First-principles data

TlKI$_2$ in P-3m1, #164; SevenNet-l3i5 (machine-learned potential) (remark: without LO-TO splitting); highest Γ-point phonon frequency: 100 cm-1
orthorhombic perovskite TiBaO$_3$; PBE; unit cell dimension a: 3.980 Å; b: 5.773 Å; c-axis length: 5.818 Å; ρ: 5.794 g/cm^3; mean NN distance: 2.069 Å; shortest center-to-vertex distance in the Ti coordination polyhedron: 1.855 Å [experiment: a = 3.99, b = 5.669, c = 5.682 Å (diffraction, on the paper's own axes); TiBaO3 (perovskite type): density = 6.039 g/cm³ (X-ray cell volume)]
4H-SiC, at 4 gigapascals; PBE; atomic volume: 10.4 Å^3/atom [experiment: SiC (R3m) at ambient pressure: volume = 10.35 Å³/atom (diffraction)]
Ti3Ru2Al3 in Pmm2; PBEsol (remark: doubtful: it includes the strain energy of another functional's geometry); enthalpy of formation: -0.47 eV atom⁻¹
tetragonal SiS$_2$ in I-42d, #122; optB88-vdW; atomic volume: 21.8 Å^3/atom [experiment: volume = 21.34 Å³/atom (diffraction)]
Sr3HfMn2O9 in P4mm, -2.25% biaxial strain in the (001) plane; r²SCAN+rVV10; electronic DOS in a window of about ±0.4 eV centered on the Fermi energy: 0.180 states/eV per atom; largest local spin magnetic moment μ$_{spin}$: 2.745 μB
V$_2$Se$_8$I in I422, #97, +0.75% uniaxial strain parallel to [110]; PBE; ⟨ε$_⊥$⟩: -0.219 %
SnTiPb$_2$O$_6$ in Pmm2, #25, sheared by +1.8% between the [010] and [001] axes; PBEsol; theoretical band gap E$_g$: 2.17 eV
ordered Cd$_{0.25}$Hg$_{0.25}$Zn$_{0.5}$Te in I-4, #82, +2.25% uniaxial strain parallel to [110]; PBEsol; unit cell dimension a: 6.368 Å; c-axis length: 12.31 Å; ρ: 6.348 g/cm^3; mean NN distance: 2.679 Å; shortest center-to-vertex distance in the Zn coordination polyhedron: 2.633 Å; maximum first-shell bond length around zinc: 2.646 Å
Be2Zn3S3Se2 in R3m; WC (remark: without LO-TO splitting); highest Γ-point phonon frequency: 581 cm-1
ordered InP$_{0.5}$As$_{0.5}$ in Pm, #6; GFN1-xTB (tight binding); bulk modulus B: 60 GPa
LiBS2 in I-42d; PBE; hole conductivity effective mass (directional harmonic mean): 0.498 m_e
AuPb2 in I4/mcm; r2SCAN; atomic volume: 26.2 Å^3/atom [experiment: volume = 25.13 Å³/atom (diffraction)]
NbBiBa$_2$O$_6$ in P4/mmm, #123; PBE; electronic DOS in a window of about ±0.2 eV centered on the Fermi energy: 0.116 states/eV per atom; VRH shear modulus G: 58.07 GPa; Young's modulus (Voigt–Reuss–Hill average): 148.2 GPa; C$_{11}$: 227.4 GPa; C$_{12}$: 66.56 GPa; C$_{13}$: 49.64 GPa
Ni$_3$PtGeSi$_3$ in Pm, #6; MACE-MPA-0 (machine-learned potential); atomic volume: 13.3 Å^3/atom
Ni$_3$PdSi$_2$ in P-3m1, #164; PBEsol; electronic DOS in a window of about ±0.2 eV centered on the Fermi energy: 0.558 states/eV per atom
Cu$_3$Zn$_2$Ca in Cmmm, #65, +1.5% uniaxial strain parallel to [100]; PBEsol (remark: doubtful: the k-mesh, or the interpolation on it, may be too coarse); electronic DOS in a window of about ±0.2 eV centered on the Fermi energy: 0.446 states/eV per atom
CaH$_4$ZnO$_4$, two-dimensional structure, biaxial strain ε$_∥$ = +0.5%; rev-vdW-DF2; E$_{vac}$ − E$_{VBM}$: 4.41 eV
CuO in P4$_2$/mmc, #131, +3% (001) biaxial strain; r2SCAN; electronic DOS in a window of about ±0.2 eV centered on the Fermi energy: 0.524 states/eV per atom; average band velocity magnitude at E$_F$: 3.172 10⁵ m/s
CoFeLi$_2$P$_2$ in P-4m2, #115; PBE; atomic volume: 13.1 Å^3/atom
FePb2TaO6 in Pmm2; r2SCAN; net spin moment: 0.49 μB per atom
ZnPb$_2$SSe$_2$ in Cm, #8; PBE; m$_e$*: 0.32 m_e
Ge$_{11}$C$_3$ in Cm, #8; PET-OMAD-S (machine-learned potential); θ$_D$ from elastic constants: 405.0 K
Ti2Ag in I4/mmm, +1% biaxial strain in the (001) plane; PBEsol; theoretical band gap E$_g$: 0.00 eV
Cu$_3$AgOS in R3m, #160; PBE; lowest optical phonon frequency at Γ (imaginary shown as negative): 55.92 cm-1
Sn$_2$Ag$_5$Hf in Pmm2, #25; MACE-MPA-0 (machine-learned potential) (remark: without LO-TO splitting); highest Γ-point phonon frequency: 148 cm-1
LaKSiS$_4$ in P2$_1$/m, #11; BLYP+D3(BJ); m$_e$*: 1.94 m_e
AlGa$_2$Sb$_3$ in P3m1, #156, -1.6% (0001) biaxial strain; PBE; ε$_⊥$ (normal to the (0001) plane): 0.608 %
CoMn$_2$V$_3$C in Fd-3m, #227; PBE; unit cell dimension a: 10.84 Å
beta-brass (CuZn) in Pm-3m, -3.6% biaxial strain in the (110) plane; PBE; atomic volume: 12.5 Å^3/atom [experiment: unstrained CuZn (Pm-3m): volume = 12.77 Å³/atom (diffraction)]
Ta$_3$HfSi$_8$ in Amm2, #38; r2SCAN; atomic volume: 15.2 Å^3/atom
MgZn4O5 in R-3m, -1.5% biaxial strain in the (0001) plane; MACE-MPA-0 (machine-learned potential); total energy per atom referenced to zero strain: 4.800 meV atom⁻¹; direction-averaged in-plane stress σ$_{ip}$ (positive for tension): -5.181 GPa